{"formula": "Y3TaN4", "sg": "Cmmm", "xc": "r2SCAN", "V/N [Å^3/atom]": 13.2}
{"formula": "La5RuPb2", "sg": "Pbam", "xc": "r2SCAN+rVV10", "V/N [Å^3/atom]": 31.9}
{"formula": "CsCl-type zirconium cobalt", "xc": "r2SCAN", "V/N [Å^3/atom]": 16.5, "experiment": "volume = 16.29 Å³/atom (diffraction)"}
{"formula": "Sb3AsTe6", "sg": "P21/m", "xc": "r2SCAN", "V/N [Å^3/atom]": 35.3}
{"formula": "BiAu8O4(AsO4)7", "sg": "C2", "xc": "r2SCAN", "V/N [Å^3/atom]": 15.8}
{"formula": "BaY2ZnO5", "sg": "Pnma", "xc": "r2SCAN", "V/N [Å^3/atom]": 13.8, "experiment": "volume = 13.81 Å³/atom (diffraction)"}
{"formula": "Nb4Ru", "sg": "C2/m", "xc": "r2SCAN", "V/N [Å^3/atom]": 17.0}
{"formula": "AgCuCdSiTe4", "sg": "I-4", "xc": "r2SCAN+rVV10", "V/N [Å^3/atom]": 29.2}
{"formula": "alpha-NaFeO2-type potassium bismuth sulfide", "xc": "r2SCAN", "V/N [Å^3/atom]": 27.2, "experiment": "volume = 27.18 Å³/atom (293 K, diffraction)"}
{"formula": "TiTa2Mo", "sg": "Immm", "xc": "r2SCAN", "V/N [Å^3/atom]": 17.1}
{"formula": "Ca6TiO8", "sg": "Fm-3m", "xc": "HSE06", "V/N [Å^3/atom]": 13.9}
{"formula": "Bi2SbS4Br", "sg": "C2/m", "xc": "r2SCAN+rVV10", "V/N [Å^3/atom]": 24.6}